Calculated properties

At the WC level, Ti3Cu (Pm-3n) shows a longitudinal wave speed c_L in a polycrystal of 6.066 km s⁻¹, a polycrystalline transverse sound velocity of 3.185 km s⁻¹ and a Debye temperature derived from elastic moduli of 429.7 K.
According to r²SCAN, B3V3N8 (P-6) (ε_[1-100] = -4.5%, uniaxial) has a theoretical band-gap energy of 0.3 eV.
At the RPBE level, RuCo2Ni3Si3 (Amm2) (cell parameters taken from RuPd2Ni3Si3) shows a magnetization M of 0.2 Bohr magnetons per atom.
According to GGA-PBE, Y2Ti2O3S3 (P-4m2) (remark: doubtful) has a magnetization M of 0.1 Bohr magnetons per atom.
At the GGA-PBEsol level, hexagonal barium chloride (ε_[11-20] = -1%, uniaxial) shows a lowest optical phonon frequency at Γ (imaginary shown as negative) of 41.94 cm^-1.
At the DFT-LDA level, TlAlPAs (Pmm2) shows a bulk modulus of 68 GPa.
At the PET-OMAD-S (machine-learned potential) level, GeSb2Se4 (I-4m2) shows an atomic volume of 25 Å3/atom.
At the PET-MAD-S 1.6 (machine-learned potential) level, SnSi5 (P21/m) (+2% biaxial strain in the (001) plane) shows an atomic volume of 23 Å3/atom.
At the Tersoff (force field) level, wurtzite zinc oxide (P6_3mc) (ε_[11-20] = +2%, uniaxial) shows an atomic volume of 12 Å3/atom. In experiments on unstrained ZnO (P63mc), the volume is 11.90 Å³/atom (298 K, diffraction).
At the AM05 level, Ru2FePb (Fm-3m) shows an E_form of 0.4 eV/atom.
At the PET-OMAD-S (machine-learned potential) level, Hf2Zr2WC5 (R-3m) (+0.5% equibiaxial strain in (0001)) shows a strain energy of 0.905 meV atom⁻¹ and an avg. in-plane stress (+ = tension) of 2.413 GPa.
At the GGA-PBEsol level, Co5Pt2Cu (P3m1) shows a lattice parameter a of 2.596 Å, a c-axis lattice parameter of 16.44 Å, a ρ of 12.95 g/cc, a mean nearest-neighbour (NN) spacing of 2.488 Å, a minimum first-shell distance around Co of 2.397 Å and a maximum distance from Co to its first-shell neighbors of 2.639 Å.